Simulation summary

[PET-OMAD-S (machine-learned potential)] orthorhombic ZrNbSi2 (Pmmm), under an applied pressure of 10 GPa (remark: without LO-TO splitting): highest zone-center phonon frequency = 427 cm-1
[rev-vdW-DF2] cubic ThLa (Pm-3m): volume = 33.1 Å³/atom
[GGA-PBEsol] θ-aluminum(III) oxide, +1% axial strain in the [001] direction: lattice constant a = 11.74 Å, lattice constant b = 2.921 Å, lattice constant c = 5.693 Å, density = 3.579 g/cm³, mean distance to the nearest neighbour = 1.794 Å, shortest distance from O to its first shell of neighbours = 1.763 Å; vs measured: Al2O3 (C2/m): a = 11.854, b = 2.904, c = 5.622 Å (neutron powder diffraction, on the paper's own axes); unstrained Al2O3 (θ, monoclinic, C2/m): density = 3.56 g/cm³
[GGA-PBEsol] trigonal K3B2Nb3O12 (P31m), (0001)-plane biaxial strain: +1.6% (remark: doubtful): hole mass (harmonic mean over directions) = 2.077 m_e, energy relative to the unstrained cell = 6.721 meV/atom
[GGA-PBE] monoclinic Sn2GeSiO8 (P2/m) (remark: doubtful: it includes the strain energy of another functional's geometry): formation energy = -1.75 eV/atom
[GGA-PBEsol] Na6MnCl8 (Fm-3m), +3% uniaxial strain along [110], other dimensions held (remark: doubtful): mean electron effective mass = 6.95 m_e
[PBEsol+D3] Al4P3As (Cm): hole mass (harmonic mean over directions) = 0.315 m_e
[LDA] KH2PO3S (Cm): hole mass (harmonic mean over directions) = 7.336 m_e